| Crystal | Space group | System | Method | Remark | Top optical phonon [cm⁻¹] | measured |
|---|---|---|---|---|---|---|
| lithium niobite (LiNbO2) | - | under biaxial strain of -1% in the (11-20) plane | PBEsol | without LO-TO splitting | 713 | - |
| tetragonal In3Te2S | I4/mmm | - | PBEsol | without LO-TO splitting | 198 | - |
| Cu3Au-type ScPt3 | - | - | PBE | without LO-TO splitting | 220 | - |
| HgCdSTe | P3m1 | -0.75% uniaxial strain along [11-20] | Stillinger-Weber (force field) | without LO-TO splitting | 349 | - |
| trigonal Hg3S2Se | P3m1 | at a pressure of 2 GPa | PET-OMAD-S (machine-learned potential) | without LO-TO splitting | 283 | - |
| rhombohedral barium titanate | R3m | under biaxial strain of +1% in the (0001) plane | PBE | without LO-TO splitting | 540 | unstrained BaTiO3 (R3m): highest zone-centre phonon 522 cm⁻¹ (single crystal, Raman scattering) |
| rhombohedral AgCrTe2 | R3m | - | LDA | without LO-TO splitting | 226 | - |
| RbLaTi2O6 | P4/mmm | - | PBE | without LO-TO splitting | 686 | - |
| rhombohedral Ga7P4As3 | R3 | under biaxial strain of -0.5% in the (0001) plane | PBEsol | without LO-TO splitting | 374 | - |
| Sr2ScTaO6 | Amm2 | - | PBEsol | without LO-TO splitting | 800 | - |
| NaTl-type NaIn | - | - | PBE+D3(BJ) | without LO-TO splitting | 182 | - |
| CuAu-type copper indium diselenide | - | under biaxial strain of +1% in the (001) plane | PBEsol+D3 | without LO-TO splitting | 223 | unstrained CuInSe2 (I-42d): highest zone-centre phonon 212 cm⁻¹ (unpolarised far-infrared reflectivity) |
| tetragonal Sr2LaNbO6 | P4/mmm | - | SevenNet-l3i5 (machine-learned potential) | without LO-TO splitting | 750 | - |
| cubic zirconia | - | - | MACE-MPA-0 (machine-learned potential) | without LO-TO splitting | 537 | ZrO2 (monoclinic, P21/c): highest zone-centre phonon 753 cm⁻¹ (powder, Raman spectroscopy) |
| cubic thallium chloride (TlCl) | Fm-3m | [110], [001] shear strain component = +2.25% | PBE | without LO-TO splitting | 61 | unstrained TlCl (Pm-3m): zone-centre TO phonon 64 cm⁻¹ (far-infrared spectroscopy) |
| cubic Pd3Li | Pm-3m | - | PBE | without LO-TO splitting | 340 | - |
| cubic perovskite cesium magnesium fluoride | - | under biaxial strain of +1.6% in the (001) plane | PBEsol | without LO-TO splitting | 349 | - |
| orthorhombic FeTeS | Pmn21 | [001], [100] shear strain component = +2.25% | PET-OMat-S+D3(BJ) (machine-learned potential) | without LO-TO splitting | 355 | - |
| trigonal Cs2TlPb3I9 | P-3m1 | - | PET-OMAD-S (machine-learned potential) | without LO-TO splitting | 127 | - |
| orthorhombic tungsten tetraboride (WB4) | Immm | using the CrB4 cell parameters | PET-OMat-S (machine-learned potential) | without LO-TO splitting | 1086 | - |
| tetragonal Ta3Mo | P4/mmm | (001) biaxial strain, ε_∥ = -2.25%, ε_⊥ = 0 | PET-OMAD-S (machine-learned potential) | without LO-TO splitting | 226 | - |
| LaCu2In | Fm-3m | -4.5% uniaxial strain along [111] | LDA | without LO-TO splitting | 169 | - |
| CdZnTe2 | P3m1 | +0.75% biaxial strain in the (0001) plane | PBEsol+D3 | without LO-TO splitting | 192 | - |
| ReO3-type tungsten trioxide | - | under biaxial strain of -0.8% in the (110) plane | WC | without LO-TO splitting | 624 | - |